First-principles data

With EAM (force field), we obtain for WMo₃ (P2/m, no. 10) (uniaxial strain ∥ [100]: +4.5%) a mean atomic volume of 16.0 Å^3/atom. With CHGNet 0.3.0 (machine-learned potential), we obtain for Ba3Ti2PbO9 (Amm2) (at 4 GPa) a mean atomic volume of 13.8 Å^3/atom. With DFT (PBE), we obtain for TiC (P3m1, no. 156) a mean atomic volume of 11.4 Å^3/atom. In the lab, TiC (Fm-3m) shows a volume of 10.13 Å³/atom (diffraction). With PET-OMat-S (machine-learned potential), we obtain for trigonal Se (P3121) a mean atomic volume of 29.8 Å^3/atom. As measured, it has a volume of 27.10 Å³/atom (diffraction). With PBEsol+D3, we obtain for beta-MgCl₂ a mean atomic volume of 21.6 Å^3/atom. In the lab, MgCl2 (P-3m1) shows a volume of 22.68 Å³/atom (diffraction). With BLYP, we obtain for SiO2 (Fddd) (-0.5% biaxial strain in the (001) plane) a mean atomic volume of 14.3 Å^3/atom. In the lab, unstrained SiO2 (P3221) shows a volume of 12.56 Å³/atom (diffraction). With PET-OMat-S (machine-learned potential), we obtain for YScSb₄ (Amm2, no. 38) ((100)-plane biaxial strain: -3.6%) a mean atomic volume of 25.5 Å^3/atom. With DFT (PBEsol), we obtain for TaWMo2N4 (P3m1) (-0.5% uniaxial strain along [0001]) a mean atomic volume of 10.0 Å^3/atom. With DFT (PBEsol), we obtain for HfTi₂TaO₈ (Pm, no. 6) a mean atomic volume of 11.3 Å^3/atom. Calculations on Cu2CdSnO4 (P-3m1) with DFT (PBEsol) yield a mean atomic volume of 14.5 Å^3/atom. Calculations on MgZnO2 (R-3m) (-1% uniaxial strain along [11-20]) with rigid-ion Morse (force field) yield a mean atomic volume of 9.2 Å^3/atom. With MACE-MPA-0 (machine-learned potential), we obtain for A-site-ordered spinel CuGaCr₄S₈ (uniaxial strain ∥ [111]: +2%) a mean atomic volume of 18.0 Å^3/atom. With RPBE, we obtain for HfZrO4 (Cmmm) a mean atomic volume of 13.2 Å^3/atom. Calculations on PtAuZn₂Ge₂ (R3m, no. 160) with PET-OMat-S (machine-learned potential) yield a mean atomic volume of 18.8 Å^3/atom. Calculations on PdZn₃ (P6̄m2, no. 187) with DFT (PBEsol) yield a mean atomic volume of 14.2 Å^3/atom. Calculations on rocksalt AgF ((110)-plane biaxial strain: +1%) with DFT (PBEsol) yield a mean atomic volume of 14.5 Å^3/atom. When unstrained AgF (Fm-3m) is measured, the volume is 14.89 Å³/atom (diffraction). With PBE+D3(BJ), we obtain for Al₂SeS (P6̄m2, no. 187) a mean atomic volume of 22.9 Å^3/atom. Calculations on PtCu₂ (P3̄m1, no. 164) ((0001)-plane biaxial strain: +1%) with EAM (force field) yield a mean atomic volume of 12.6 Å^3/atom. With rigid-ion Morse (force field), we obtain for anatase-type SnO₂ ((100)-plane biaxial strain: -1.5%) a mean atomic volume of 12.9 Å^3/atom. In experiments on unstrained SnO2 (P42/mnm), the volume is 11.91 Å³/atom (diffraction). With MACE-MPA-0 (machine-learned potential), we obtain for Zr₄Cr₃N₇ (C2/m, no. 12) (uniaxial strain ∥ [100]: -2%) a mean atomic volume of 10.6 Å^3/atom. With MACE-MPA-0 (machine-learned potential), we obtain for α-Ti (P63/mmc) a mean atomic volume of 17.3 Å^3/atom. As measured, it has a volume of 17.66 Å³/atom (diffraction). Calculations on LiLaVO₄ (P4/nmm, no. 129) (ferromagnetically ordered) with r²SCAN+rVV10 (remark: doubtful: it relaxed to a cell whose proportions differ from the given one's by over 8%) yield a mean atomic volume of 11.5 Å^3/atom. Calculations on delafossite CuTaN₂ (R3̄m, no. 166) ((101̄0)-plane biaxial strain: +0.8%) with DFT (r2SCAN) yield a mean atomic volume of 12.6 Å^3/atom. Measurements on unstrained CuTaN2 (R-3m) find a volume of 12.38 Å³/atom (293 K, diffraction). With DFT (PBE), we obtain for berlinite AlPO₄ a mean atomic volume of 13.7 Å^3/atom. When it is measured, the volume is 12.88 Å³/atom (298 K, diffraction). With DFT (PBE), we obtain for Si6GeC5 (P31m) (+3% uniaxial strain along [11-20]) a mean atomic volume of 12.2 Å^3/atom. With GFN1-xTB (tight binding), we obtain for diamond-cubic Ge (Fd-3m) (at 1.5 GPa) a mean atomic volume of 23.9 Å^3/atom. Experiment gives Ge (Fd-3m) at ambient pressure a volume of 22.63 Å³/atom (298 K, diffraction). Calculations on B₃N₂P (Cm, no. 8) (uniaxial strain ∥ [010]: -2.4%) with MACE-MPA-0+D3(BJ) (machine-learned potential) (remark: doubtful: it relaxed to a cell whose proportions differ from the given one's by over 8%) yield a mean atomic volume of 7.4 Å^3/atom. With DFT (PBE), we obtain for Fe₃SSe₂ (P6₃/mmc, no. 194) (remark: doubtful) a mean atomic volume of 17.7 Å^3/atom. Calculations on rock-salt SnS (Fm-3m) with DFT (r2SCAN) yield a mean atomic volume of 24.5 Å^3/atom. In the lab, SnS (Fm-3m) shows a volume of 24.39 Å³/atom (diffraction). With GFN1-xTB (tight binding), we obtain for 2H graphite (C) a mean atomic volume of 8.6 Å^3/atom. When it is measured, the volume is 8.82 Å³/atom (diffraction). Calculations on Hf₂AuCuSi₄ (P4̄m2, no. 115) with DFT (PBEsol) yield a mean atomic volume of 15.6 Å^3/atom. Calculations on Ga₂AlInAs₃Sb (Pmm2, no. 25) ((010)-plane biaxial strain: -1.5%) with MACE-MPA-0 (machine-learned potential) yield a mean atomic volume of 25.8 Å^3/atom.